Shear modulus: calculated and measured

body-centered cubic V: calculated: vdW-DF-cx 31.3 GPa; r2SCAN meta-GGA 30 GPa; DFT-LDA 26.45 GPa | lab: 48.1 GPa (bcc, polycrystal); 46.5 GPa; 46.7 GPa (A2); 46.8 GPa (ultrasonic)
rock-salt VC: calculated: DFT (PBEsol) 228.8 GPa; r2SCAN meta-GGA 229 GPa; DFT (PBE) 212.3 GPa | lab: 157 GPa (298 K); 163 GPa (polycrystal, 298 K); 159 GPa
corundum (Al2O3): calculated: PBE0 164 GPa; r2SCAN meta-GGA 165 GPa; DFT-LDA 163 GPa | lab: 162 GPa (corundum)
α-CsCl: calculated: HSE06 hybrid DFT 8.43 GPa; DFT (PBE) 7.48 GPa; DFT (PBEsol) 10.86 GPa | lab: 10 GPa (cubic, polycrystal, 293 K); 9.91 GPa (CsCl structure, polycrystal, 298 K, Voigt-Reuss-Hill average of single-crystal constants, from single-crystal elastic constants); 10.1 GPa (298 K, Hill average of single-crystal elastic constants, ultrasonic)